(100)-oriented Co3PtPd2 surface (C2/m, #12), 16.4 Å thick
functional: DFT-HSE06
computed band gap Eg: 0.00 eV

WRuIr2O8 (Cmm2, #35), neutral vacant Ir site (Vac_Ir) (site 2 of 2), calculated in a cell of 24 atoms
functional: r2SCAN+rVV10
electronic density of states near the Fermi level (within about 0.4 eV): 0.435 states/eV per atom

(110)-oriented CrNi5 surface (P4/mmm, #123), 3.5 Å thick
functional: DFT-PBEsol
electronic density of states near the Fermi level (within about 0.2 eV): 1.672 states/eV per atom
spin polarisation near the Fermi level: -55.87 %
highest spin moment of any atom: 0.719 μ_B

Zr6Mn7 (R-3m), (10-11) surface, 4.2 Å film
functional: DFT-r2SCAN
workfunction: 3.33 eV

Ti3CrRu4 (P4/mmm, #123)
functional: DFT-PBEsol
compression modulus: 236 GPa

(111)-oriented δ-TiH2 surface, 10.1 Å thick
functional: DFT-r2SCAN
computed band gap Eg: 0.00 eV
experimental value: bulk TiH2 (Fm-3m): band gap = 0 eV (metallic, no gap)

PbB2Se4 (I422, #97)
functional: HISS+SOC
computed smallest direct gap: 2.297 eV

ZnCd3Te4 (P1, #1)
functional: DFT-PBEsol
mean interatomic distance between cadmium and its 4 nearest neighbouring atoms: 2.816 Å